Calculated properties

Q: What does HISS give for ScAgZn₄ (P6₃mc, no. 186)?
A: The volume is 16.2 A^3/atom.

Task: estimate the r2SCAN meta-GGA result for NiSiP₂ (Ima2, no. 46).
Answer: DOS within ~0.4 eV of EF 0.461 states/eV per atom

Task: estimate the GGA-PBEsol result for PbFCl-type GdOCl (+1.5% strain applied along the [001] axis).
Answer: avg. transverse strain εT -0.414 %

Task: estimate the BEEF-vdW result for Pb₂GeO₄ (Pmc2₁, no. 26).
Answer: calculated VBM–CBM gap 0.39 eV

Q: What does r2SCAN meta-GGA give for Sr₆N₂BiAs (Fm3̄m, no. 225)?
A: The volume is 27.6 A^3/atom.

Task: estimate the GGA-PBEsol result for wurtzite AlP ((0001) plane strained biaxially by -2.25%).
Answer: total (electronic + ionic) dielectric constant 10.5
Experimentally, unstrained AlP (F-43m) has a static permittivity of 9.8 (compilation).

Task: estimate the r2SCAN meta-GGA result for Cs₂PdF₃I (Amm2, no. 38) (remark: doubtful).
Answer: average electron effective mass 1.39 mₑ

Task: estimate the MS2 result for MgRh₂CoC (P4/mmm, no. 123).
Answer: heat of formation -0.16 eV per atom